First-principles data

Compound & Space group & Case & Theory & Remark & Result & measured \\
\hline
trigonal C$_{3}$HfNbTa & P3m1, no. 156 & - & DFT (PBEsol) & - & lattice constant a 3.181 Å; lattice constant c 7.778 Å; density 11.90 g/cm³; mean distance to the nearest neighbour 2.235 Å; shortest distance between two atoms 2.214 Å & - \\
GeSi4 & Cm & - & DFT (PBEsol) & - & lattice constant a 6.722 Å; lattice constant b 3.879 Å; lattice constant c 15.99 Å & - \\
orthorhombic CaSeO$_{3}$ (calcium selenite) & Pnma, no. 62 & - & DFT (PBE) & - & lattice constant a 6.515 Å; lattice constant b 8.488 Å; lattice constant c 5.412 Å; density 3.707 g/cm³; mean distance to the nearest neighbour 1.861 Å; shortest distance between two atoms 1.731 Å & - \\
HfSe$_{6}$Sr & - & two-dimensional crystal & DFT (PBE) & - & lattice constant a 3.918 Å; height between the outermost atoms 8.803 Å & - \\
trigonal MoReS$_{3}$Te & P3m1, no. 156 & - & PBE+D3(BJ) & - & lattice constant a 3.175 Å; lattice constant c 12.70 Å & - \\
monoclinic ordered Sc$_{0.4}$In$_{0.2}$Ga$_{0.4}$N & C2/m, no. 12 & - & DFT (PBEsol) & - & lattice constant a 5.422 Å; lattice constant b 3.132 Å; lattice constant c 12.79 Å; density 6.397 g/cm³; mean distance to the nearest neighbour 2.186 Å; mean distance from Ga to its 6 nearest neighbours 2.155 Å & - \\
trigonal ordered CdS$_{0.5}$Se$_{0.5}$ & P3m1, no. 156 & cadmium-site zinc (ZnCd) (next to 3 S and 1 Se), 1 in 18 & DFT (PBEsol) & - & lattice constant a 4.194 Å; lattice constant c 6.863 Å; mean distance from the doped site to its 4 nearest neighbours 2.401 Å; change in volume per atom -1.337 % & - \\
tetragonal K$_{2}$PdBr$_{4}$ (potassium tetrabromopalladate(II)) & P4/mmm, no. 123 & - & DFT (PBE) & - & lattice constant a 7.540 Å; lattice constant c 4.431 Å & a = 7.403, c = 4.293 Å \\
monoclinic Ge$_{2}$IrPt$_{3}$Si$_{2}$ & Pm, no. 6 & - & DFT (PBE) & - & lattice constant a 5.606 Å; lattice constant b 3.664 Å; lattice constant c 6.155 Å; β of the conventional cell 90.17 ° & - \\
monoclinic C$_{7}$Ta$_{6}$Zr & C2/m, no. 12 & carbon-site phosphorus (PC) (site 4 of 4), 1 in 21 & DFT (PBE) & - & lattice constant a 5.554 Å; lattice constant b 3.207 Å; lattice constant c 18.44 Å; mean distance from the doped site to its 6 nearest neighbours 2.463 Å; change in volume per atom 2.092 % & - \\
orthorhombic S$_{2}$SnTe$_{2}$W & Imm2, no. 44 & - & DFT (PBEsol) & - & lattice constant a 7.019 Å; lattice constant b 8.298 Å; lattice constant c 11.37 Å; density 6.237 g/cm³; mean distance to the nearest neighbour 2.553 Å; shortest distance between two atoms 2.348 Å & - \\
Cs2SnSe3 & C2/m & Sr substituting for Cs (7-fold site), 8.33% Sr & DFT (r2SCAN) & - & lattice constant a 14.77 Å; lattice constant b 7.525 Å; lattice constant c 10.68 Å; mean distance from the doped site to its 7 nearest neighbours 3.424 Å; change in volume per atom -2.176 % & - \\
orthorhombic FeVO$_{4}$ (iron vanadate) & Cmcm, no. 63 & - & DFT (PBE) & not the ground state & lattice constant a 5.673 Å; lattice constant b 8.381 Å; lattice constant c 6.231 Å & a = 5.628, b = 8.272, c = 6.112 Å (diffraction, on the paper's own axes) \\
C15 Ni$_{2}$Zr & - & - & DFT (PBEsol) & - & lattice constant a 6.872 Å & a = 6.915 Å (diffraction) \\
CsKNiF6 & F-43m & - & DFT (PBEsol) & - & lattice constant a 8.541 Å & - \\
ZrNiAl & P-62m & - & DFT (PBEsol) & - & lattice constant a 6.814 Å; lattice constant c 3.487 Å; density 6.285 g/cm³; mean distance to the nearest neighbour 2.560 Å; mean distance from Zr to its 11 nearest neighbours 2.854 Å & a = 6.915 Å (X-ray diffraction) \\
willemite-II silicon nitride & - & nitrogen-site selenium (SeN), 1 in 16 & DFT (PBE) & - & lattice constant a 6.638 Å; mean distance from the doped site to its 3 nearest neighbours 2.258 Å; change in volume per atom 6.112 % & - \\
orthorhombic OsB2 & Pmmn & - & DFT (PBEsol) & - & lattice constant a 2.866 Å; lattice constant b 4.679 Å; lattice constant c 4.070 Å; density 12.89 g/cm³; mean distance to the nearest neighbour 1.936 Å; shortest distance between two atoms 1.818 Å & a = 2.873 Å (powder XRD, on the paper's own axes), density = 12.828 g/cm³ (X-ray) \\
trigonal Ge$_{2}$SiSn$_{3}$ & P3m1, no. 156 & silicon-site nitrogen (NSi), 1 in 4 & DFT (PBE) & - & lattice constant a 4.294 Å; lattice constant c 10.62 Å; mean distance from the doped site to its 4 nearest neighbours 2.273 Å; change in volume per atom -3.907 % & - \\
orthorhombic K$_{2}$SnO$_{3}$ (potassium stannate) & Pnma, no. 62 & - & DFT (PBEsol) & - & lattice constant a 5.768 Å; lattice constant b 10.36 Å; lattice constant c 6.989 Å & a = 5.74, b = 10.34, c = 7.14 Å (diffraction, on the paper's own axes) \\
cubic Cu$_{3}$O$_{12}$Sn$_{4}$ & Im$\bar{3}$, no. 204 & - & DFT (r2SCAN) & - & lattice constant a 7.599 Å & - \\
hexagonal AlC$_{4}$SiTi$_{6}$ & P$\bar{6}$m2, no. 187 & carbon-site oxygen (OC) (site 1 of 2), 1 in 16 & DFT (r2SCAN) & - & lattice constant a 3.064 Å; lattice constant c 18.11 Å; mean distance from the doped site to its 6 nearest neighbours 2.152 Å; change in volume per atom -0.488 % & - \\
ordered MoSe$_{0.5}$S$_{0.5}$Te & - & two-dimensional crystal & DFT (PBEsol) & - & lattice constant a 3.346 Å; mean distance to the nearest neighbour 2.521 Å; height between the outermost atoms 3.526 Å; mean distance from Se to its 3 nearest neighbours 2.535 Å; mean distance from S to its 3 nearest neighbours 2.405 Å & - \\
wilkmanite (Ni3Se4) & C2/m & - & DFT (r2SCAN) & - & lattice constant a 12.07 Å; lattice constant b 3.625 Å; lattice constant c 6.146 Å; β of the conventional cell 120.1 ° & a = 12.15 Å (powder, diffraction, on the paper's own axes) \\